Calculated properties

According to HISS+SOC, a LaScO₃(0 0 1) slab (space group P2₁/m) (12.8 Å thin film) has a calculated band gap of 5.45 eV. When bulk LaScO3 (Pnma) is measured, the band gap is 6.0 eV (onset of optical conductivity).

According to r2SCAN+rVV10, a 2D slab of ScTeSe₄ (space group C2/m) (3L) has a calculated band gap of 0.00 eV.

At the DFT-LDA level, Y₃GeC (space group Cmcm) shows a calculated band gap of 0.00 eV.

According to r2SCAN meta-GGA, a Li₂ZnGeO₄(1 1 0) slab (space group Pmn2₁) (8.2 Å thin film) has a calculated band gap of 3.74 eV.